Calculated properties

Crystal	Space group	Case	Theory	Remark	Result	expt.
Hf3Ti2N5	R-3m	-2.25% biaxial strain in the (0001) plane	DFT (r2SCAN)	-	calculated band gap 0.00 eV	-
InN (indium mononitride)	-	+1.5% strain along [1-100], no Poisson relaxation	DFT (PBEsol)	without LO-TO splitting	highest Γ-point phonon frequency 550 cm⁻¹	InN (F-43m): highest zone-centre phonon = 457 cm⁻¹ (film, Raman scattering)